Th2Au (I4/mcm): theory against experiment

Volume
- calculated, r2SCAN+rVV10: 27.49 Å³/atom
- calculated, PBEsol: 26.76 Å³/atom
- calculated, r2SCAN: 27.97 Å³/atom
- calculated, PBE: 28.09 Å³/atom
- calculated, MACE-MPA-0 (machine-learned potential): 28.12 Å³/atom
- experiment: 27.79 Å³/atom (diffraction)

Lattice constant a
- calculated, r2SCAN: 7.47 Å
- experiment: 7.42 Å
- experiment: 7.462 Å (diffraction)

Superconducting temperature
- calculated, anisotropic Eliashberg theory in PBEsol: 3.4 K
- calculated, isotropic Eliashberg theory in PBEsol: 3.4 K
- experiment: 3.08 K